DFT results

Cs2MgPb4 in Imm2
functional: PBE
theoretical VBM–CBM gap: 0.72 eV

LaCu3Mn4O12 in Im-3
functional: a Pourbaix diagram (r²SCAN, with tabulated energies of ions and oxides)
worst-case fractional loss of atoms except O and H by dissolution or volatilisation at pH 14 for potentials from 0.6 to 1.5 V: 88 %
volume of oxygen-bearing solid products relative to the original volume at the maximum Pourbaix decomposition energy (pH 14, 0.6 to 1.5 V): 0.4
highest energy above the Pourbaix hull at pH 14 for potentials from 0.6 to 1.5 V: 0.14 eV atom⁻¹